DFT results

* wolframite nickel(II) tungstate, ferromagnetic: HSE largest local magnetic moment (spin contribution) 1.727 μ_B [experiment: NiWO4 (P2/c): ordered moment 2.25 μB (for Ni, by neutron diffraction, on a single crystal)]
* RuCoNi2Al5 (Pmm2, #25), external pressure of 16 GPa: RPBE (remark: doubtful) largest local magnetic moment (spin contribution) 0.743 μ_B
* MoVSe4 (P-6m2, #187): rev-vdW-DF2 largest local magnetic moment (spin contribution) 0.839 μ_B
* ZnNiO2 (R-3m, #166): DFT-LDA largest local magnetic moment (spin contribution) 1.461 μ_B
* Mg2NiV2O8 (Cmce, #64): PBE+U largest local magnetic moment (spin contribution) 1.780 μ_B
* Gd2O2Se (gadolinium oxyselenide) (P-3m1, #164), uniaxial strain ε = +1.5% along [0001]: GGA-PBEsol largest local magnetic moment (spin contribution) 6.781 μ_B, strain energy per atom 1.847 meV per atom, longitudinal stress in uniaxial tension (+) or compression (−) 2.257 GPa
* FeGeO3 (iron metagermanate) (C2/c, #15), +1.5% isotropic strain within the (001) plane: HSE03 largest local magnetic moment (spin contribution) 3.451 μ_B
* La2MnAlO6 (P4/mmm): HSE largest local magnetic moment (spin contribution) 3.365 μ_B
* Ag2Cu2TeO6 (C2/m, #12): r²SCAN largest local magnetic moment (spin contribution) 0.654 μ_B
* Ag2Ni2Si2O7 (Ama2, #40): PBE+U largest local magnetic moment (spin contribution) 1.810 μ_B
* Gd10RhCd3 (P63/mmc, #194): PBE+U largest local magnetic moment (spin contribution) 7.110 μ_B
* Cr8TlO13 (R-3, #148): r²SCAN largest local magnetic moment (spin contribution) 2.830 μ_B
* NiAgCu2 (P-3m1, #164): DFT-LDA (remark: doubtful) largest local magnetic moment (spin contribution) 0.113 μ_B
* Cr3Co9O16 (C222, #21): r²SCAN largest local magnetic moment (spin contribution) 2.750 μ_B
* CuZnV2O7 (C2, #5): PBE+U largest local magnetic moment (spin contribution) 0.590 μ_B
* Cu2CdPbO4 (P4mm, #99): r2SCAN+rVV10 (remark: doubtful) largest local magnetic moment (spin contribution) 0.186 μ_B
* HfVO4 (P-4m2, #115): WC largest local magnetic moment (spin contribution) 1.185 μ_B
* MnGe3SSe3 (R3m, #160): GGA-PBEsol largest local magnetic moment (spin contribution) 4.357 μ_B
* FeIr (R-3m, #166), -3% isotropic strain within the (0001) plane: GGA-PBE largest local magnetic moment (spin contribution) 2.456 μ_B
* Mn3SnN (R-3m, #166), +2.4% isotropic strain within the (0001) plane: HSE largest local magnetic moment (spin contribution) 3.437 μ_B [experiment: unstrained Mn3SnN (Pm-3m): ordered moment 2.5 μB (powder, for Mn, 250 K, neutron diffraction)]
* CuFeC2O6 (R-3, #148): PBE+D2 largest local magnetic moment (spin contribution) 3.695 μ_B
* BaMn3O4 (R-3c): r²SCAN largest local magnetic moment (spin contribution) 4.330 μ_B
* cubic LaCoO3 (Pm-3m), at 2.5 GPa: GGA-PBEsol (remark: doubtful) largest local magnetic moment (spin contribution) 1.365 μ_B
* Hg2MnNiF10 (P21/c, #14): r²SCAN largest local magnetic moment (spin contribution) 2.880 μ_B